r2SCAN run on monoclinic BaBiO₃ (C2/m, No. 12), -1% biaxial strain in the (001) plane finished: atomic volume = 16 Å³/atom [measured: unstrained BaBiO3 (C2/m): volume 16.35 Å³/atom (diffraction)]
optPBE-vdW run on Cu3Ga3SiSe8 (P-4) finished: atomic volume = 24 Å³/atom
PBEsol run on Sc₄In₃N₇ (Immm, No. 71) finished: K_0 = 197 GPa
PBEsol run on Zr6PdSb (Pm-3) finished: K_0 = 120 GPa
v2-sregTM run on Ag₂B₂STe₂Se (C2, No. 5) finished: calculated minimum direct band gap = 1.200 eV
PET-OMat-S (machine-learned potential) run on Ga₄PAs₂Sb (I4̄2m, No. 121) finished: atomic volume = 24 Å³/atom
PBEsol run on SrBeAsH (P3m1, No. 156) finished: atomic volume = 16 Å³/atom
PBEsol run on Sr2TlTaO6 (C2/m) finished: average of the 6 shortest interatomic distances from the Tl site = 2.243 angstrom